DFT results

Within r2SCAN+rVV10, K2Te7 (space group R-3c) is found to have an atomic volume of 36.8 Å³ per atom.
Within r2SCAN+rVV10, Al3SeS2Cl3 (space group Pmn21) is found to have a ΔHf of -1.47 eV atom⁻¹.
Rb2AuAlC6 (space group Pmm2) was studied in r2SCAN, where its crystal density equals 3.59 g/cm^3, its formation energy ΔEcp relative to the most competing phases equals 368 meV per atom and its cohesive energy equals 5.20 eV atom⁻¹.
Within r2SCAN, CaRe2O6 (space group C2/m) (nonmagnetic calculation) is found to have a theoretical electronic band gap of 0.00 eV.
Within r2SCANh, InHf2NbO8 (space group P2) is found to have a theoretical electronic band gap of 4.77 eV.
Within r2SCAN+rVV10, Th2TeBr2 (space group R-3m) is found to have a ΔHf of -1.43 eV atom⁻¹.
Within r2SCAN+rVV10, URuSb (space group P-62m) is found to have a ΔHf of -0.48 eV atom⁻¹.
ordered Cs0.5Li0.5AuS (space group Cmme) was studied in HSE06, where its theoretical direct band gap equals 2.75 eV.
Within r2SCAN+U, Cs2Cr2O5 (space group I213) is found to have a magnetization M of 0.00 Bohr magnetons per atom.
Nd3MnAlS7 (space group P63) was studied in r2SCAN, where its crystal density equals 4.60 g/cm^3 and its formation energy ΔEcp relative to the most competing phases equals -12 meV per atom.
Within r2SCAN+rVV10, β-BaCu4S3 is found to have an atomic volume of 17.6 Å³ per atom. Measurements on it find a volume of 18.24 Å³/atom (diffraction).
Within G0W0 from r2SCAN, Lu3YAc4O12 (space group P-1) (start: r²SCAN) is found to have a smallest vertical quasi-particle gap at the G₀W₀ level with an r²SCAN reference of 6.25 eV and a difference between the direct and fundamental band gaps (G0W0 from r2SCAN) of 0.00 eV.
K2Be(SO4)2 (space group P1) was studied in HSE06, where its atomic volume equals 15.3 Å³ per atom.
alpha-PbF2 (space group Pnma) was studied in r2SCAN+rVV10, where its crystal density equals 8.72 g/cm^3 and its cohesive energy equals 4.22 eV atom⁻¹. In experiments on it, the density is 8.24 g/cm³ (α, orthorhombic) and the cohesive energy is 244.2 kcal/mol (PbCl2 type).
Within r2SCAN, NbBe4B (space group P-6m2) is found to have a crystal density of 4.36 g/cm^3, a cohesive energy of 4.84 eV atom⁻¹ and a DOS at EF of 0.18 per eV per atom.
Within r2SCAN, CoCu3In2 (space group P63/mmc) is found to have a crystal density of 8.99 g/cm^3, a formation energy ΔEcp relative to the most competing phases of 129 meV per atom, a cohesive energy of 3.44 eV atom⁻¹ and a DOS at EF of 0.29 per eV per atom.